DFT results

- actinium trihydride (AcH$_3$) in Fm$\bar{3}$m, no. 225: G₀W₀@r2SCAN calculated fundamental band gap from G₀W₀ 1.82 eV
- rhombohedral aluminum carbide: G₀W₀@r2SCAN calculated fundamental band gap from G₀W₀ 2.38 eV [experimental value: band gap 3.0 eV (approximate value)]
- rhombohedral bismuth selenide: G₀W₀@r2SCAN calculated fundamental band gap from G₀W₀ 0.86 eV [experimental value: band gap 0.27 eV (tetradymite, 298 K)]
- InAsO$_3$ in Pnma, no. 62: G₀W₀@r2SCAN calculated fundamental band gap from G₀W₀ 3.94 eV
- GaBi$_3$O$_6$ in Cmc2$_1$, no. 36: G₀W₀@r2SCAN calculated fundamental band gap from G₀W₀ 3.83 eV
- BaBe(AsO4)F in Cc: G₀W₀@r2SCAN calculated fundamental band gap from G₀W₀ 8.06 eV
- WSb$_2$O$_6$ in C2/m, no. 12: G₀W₀@r2SCAN calculated fundamental band gap from G₀W₀ 3.08 eV [experimental value: WSb2O6 (P-1): band gap 2.42 eV (nanostructure, UV-vis absorption edge of a suspension)]
- KLi2SbS4 in I-42m: G₀W₀@r2SCAN calculated fundamental band gap from G₀W₀ 4.10 eV
- cubic cadmium sulfide in F$\bar{4}$3m, no. 216: G₀W₀@r2SCAN calculated fundamental band gap from G₀W₀ 2.34 eV [experimental value: band gap 2.4 eV (sphalerite)]
- Er2Sn2O7 in Fd-3m: G₀W₀@r2SCAN (remark: 4f levels left out) calculated fundamental band gap from G₀W₀ 5.18 eV
- LaTlTe$_4$ in P4/nbm, no. 125, atoms: as cut: G₀W₀@r2SCAN calculated fundamental band gap from G₀W₀ 0.87 eV
- ordered In$_{0.5}$Ga$_{0.5}$Se in P3m1, no. 156: G₀W₀@r2SCAN calculated fundamental band gap from G₀W₀ 1.48 eV
- shortite Na$_2$Ca$_2$C$_3$O$_9$: G₀W₀@r2SCAN calculated fundamental band gap from G₀W₀ 8.23 eV [experimental value: optical gap 6.05 eV (powder, UV cutoff edge in diffuse reflectance)]
- AgC$_6$O$_2$N$_2$H$_5$S in P2$_1$/c, no. 14: G₀W₀@r2SCAN calculated fundamental band gap from G₀W₀ 4.55 eV
- ordered ZnSn$_{0.5}$Si$_{0.5}$N$_2$ in Pmn2$_1$, no. 31: G₀W₀@r2SCAN calculated fundamental band gap from G₀W₀ 2.76 eV
- ordered Mg$_{0.25}$Zn$_{0.75}$Se in I$\bar{4}$2m, no. 121, atoms: as cut: G₀W₀@r2SCAN calculated fundamental band gap from G₀W₀ 3.20 eV
- TbKSe$_4$ in P4/nbm, no. 125: G₀W₀@r2SCAN (remark: 4f levels left out) calculated fundamental band gap from G₀W₀ 1.76 eV [experimental value: band gap 1.65 eV (UV-vis reflectance)]
- MgSnO3 in Cmcm, atoms: as cut: G₀W₀@r2SCAN calculated fundamental band gap from G₀W₀ 4.55 eV [experimental value: MgSnO3 (phase not stated): optical gap 3.38 eV (film, direct allowed, spray-deposited from 1:1 Mg:Sn solution, annealed at 500 C, Tauc plot)]
- SnZrO$_4$ in P2/c, no. 13: G₀W₀@r2SCAN calculated fundamental band gap from G₀W₀ 5.73 eV
- MgZn4Te5 in P3m1: G₀W₀@r2SCAN calculated fundamental band gap from G₀W₀ 2.64 eV